Q: What does r2SCAN+rVV10 give for W substituting for Mg in MgCu2SiS4 in Pmn21 (1 in 4)?
A: The calculated maximum gap around the Fermi energy is 0.492 eV and the calculated energy gap between occupied and unoccupied states is 0.492 eV.
Experiment gives undoped MgCu2SiS4 (orthorhombic, Pmn21) a band gap of 3.2 eV.

Task: estimate the HSE result for a cesium atom occupying a potassium lattice site (Cs(K)) in KAg2AlF6 in R-3, No. 148 (1 of 4 replaced).
Answer: calculated maximum gap around the Fermi energy 4.536 eV and calculated energy gap between occupied and unoccupied states 4.536 eV

Q: What does PBE0 give for a rhenium atom occupying an indium lattice site (Re(In)) in indium(III) nitride in F-43m, No. 216 (1 of 16 replaced)?
A: The calculated maximum gap around the Fermi energy is 0.338 eV and the calculated energy gap between occupied and unoccupied states is 0.000 eV.
Measurements on undoped InN (zincblende, F-43m) find a band gap of 0.61 eV (direct).

Task: estimate the GGA-PBEsol result for a vanadium atom occupying an aluminum lattice site in WAlO4 in C2/m, No. 12 (1 of 8 replaced) (remark: doubtful).
Answer: calculated maximum gap around the Fermi energy 0.610 eV

Task: estimate the AM05 result for YSc4InN6 in Pm.
Answer: calculated maximum gap around the Fermi energy 0.465 eV and calculated energy gap between occupied and unoccupied states 0.465 eV

Task: estimate the GGA-PBEsol result for a tin atom occupying a boron lattice site (Sn(B)) in potassium tetrahydroborate in P42/nmc, No. 137 (1 of 8 replaced).
Answer: calculated maximum gap around the Fermi energy 3.041 eV and calculated energy gap between occupied and unoccupied states 0.105 eV

Q: What does DFT-LDA give for a neutral magnesium-site vacancy (V(Mg)) (site 1 of 2) in Mg2Cd4SeTe5 in Pmm2, No. 25 (24-atom supercell)?
A: The calculated maximum gap around the Fermi energy is 0.828 eV and the calculated energy gap between occupied and unoccupied states is 0.000 eV.

Q: What does HSE give for BaHfN2 in P4/nmm, No. 129?
A: The calculated maximum gap around the Fermi energy is 2.285 eV and the calculated energy gap between occupied and unoccupied states is 2.285 eV.
In experiments on it, the band gap is 2.17 eV (polycrystal, optical absorption edge).